DFT results

| Compound | Symmetry | Case | lab value | Theory | Remark | Result |
|---|---|---|---|---|---|---|
| HfTiSi(001) surface | Cmcm, #63 | t_film = 10.7 Å | - | r2SCAN meta-GGA | - | electron work function 3.88 eV |
| TiSiGe | Fdd2 | - | - | PW91 | - | theoretical E_gap 0.00 eV |
| Ta₂NbC₃ | P-6m2, #187 | neutral niobium vacancy, vs. pure elements, 36 atoms/cell | - | DFT (PBEsol) | - | energy of formation 4.60 eV |
| In₅P₃Sb₂(100) surface | I-4m2, #119 | t_film = 4.3 Å | - | DFT (PBEsol) | - | ionization potential (IP) 4.78 eV |
| Si₂GeC | P-4m2, #115 | - | - | GFN1-xTB (tight binding) | - | θ_D from elastic constants 560.9 K |
| MgCdZn₂O₄(010) surface | Amm2, #38 | t_film = 8.0 Å | - | DFT-LDA | doubtful: it includes the strain energy of another functional's geometry | surface formation energy 2.38 J/m2 |
| 3C-SiC | F-43m | - | longitudinal speed of sound = 11.2 km/s (cubic), Debye temperature = 1200 K (3C, 300 K); SiC (phase not stated): transverse speed of sound = 7.54 km/s (ceramic, armour-grade tile, density 3.152 g/cm3, ultrasonic) | DFT (PBE) | - | longitudinal wave velocity of the polycrystalline aggregate 12.08 km s⁻¹; shear sound speed (polycrystalline) 7.657 km s⁻¹; θ_D from elastic constants 1143 K |
| Nb₂O₅ | Pmmn, #59 | - | Nb2O5 (C2/c): volume = 11.91 Å³/atom (diffraction) | PET-OMat-S (machine-learned potential) | - | cell volume per atom 14.7 Å^3/atom |
| CoAl(010) surface | C2/m, #12 | t_film = 5.8 Å | - | DFT (PBE) | - | total magnetic moment per atom 0.47 μB/atom |
| LaCuGa₃ | I4mm, #107 | neutral gallium vacancy (5-fold site), vs. pure elements, 25 atoms/cell | - | r2SCAN+SOC | doubtful: it includes the strain energy of another functional's geometry | energy of formation 1.87 eV |
| LaTaO₄(110) surface | C2/m, #12 | t_film = 7.7 Å | - | HSEsol | - | electron affinity 1.55 eV |
| Ga₆N₂As₃Sb | Cm, #8 | - | - | PET-MAD-S 1.6 (machine-learned potential) | - | Hill shear modulus 43.65 GPa; polycrystalline Young's modulus (Hill) 111.7 GPa; highest phonon frequency at q = 0 for the cell used in the calculation 458.9 1/cm |
| half-Heusler ZrCoBi(110) surface | - | t_film = 8.8 Å | - | DFT (PBE) | - | electron affinity 3.77 eV |
| C₂Si(11-20) surface | P3m1, #156 | t_film = 7.3 Å | - | DFT (PBEsol) | - | surface formation energy 2.32 J/m2 |
| Si₃GeO₈ | C2, #5 | - | - | PBE+D3(BJ) | doubtful: it includes the strain energy of another functional's geometry | energy of mixing ΔE_mix (reference states: GeO₂ and SiO₂, both in space group P41212) 6.054 meV atom⁻¹ |
| monoclinic TaTe₂ | C2/m, #12 | freestanding sheet, 2 layers thick | - | rev-vdW-DF2 | doubtful | N(E) within ~0.2 eV of E_F 0.355 states/eV per atom |